1. HgWS2 [P-6m2, no. 187]: r2SCAN+rVV10 atomic volume 20.0 Å3/atom
2. In2SnSe4 [P-3m1]: r²SCAN atomic volume 30.4 Å3/atom
3. LaB3O6 [R3]: r²SCAN atomic volume 8.7 Å3/atom; vs measured: LaB3O6 (C2/c): volume 10.53 Å³/atom (diffraction)
4. layered LiNbO2: r²SCAN atomic volume 9.5 Å3/atom; vs measured: volume 9.66 Å³/atom (diffraction)
5. AlSbTeS2 [Cmc21]: optB88-vdW atomic volume 27.0 Å3/atom
6. BiNbO4 [C2/c, no. 15]: r²SCAN atomic volume 13.2 Å3/atom; vs measured: BiNbO4 (P-1): volume 13.55 Å³/atom (diffraction)
7. Tl3AlSi2Te6 [P-31c, no. 163]: r2SCAN+rVV10 atomic volume 33.1 Å3/atom
8. MoFe2Si5 [P-4n2, no. 118]: r²SCAN atomic volume 12.7 Å3/atom
9. BiGa2O6 [P42/mnm]: r²SCAN atomic volume 11.3 Å3/atom
10. MnTaO4 [Cmmm, no. 65]: r²SCAN atomic volume 11.3 Å3/atom
11. PdSnTe2 [I-42d, no. 122]: r2SCAN+rVV10 atomic volume 25.2 Å3/atom
12. PrAgO2 [R-3m, no. 166]: r2SCAN+rVV10 atomic volume 18.8 Å3/atom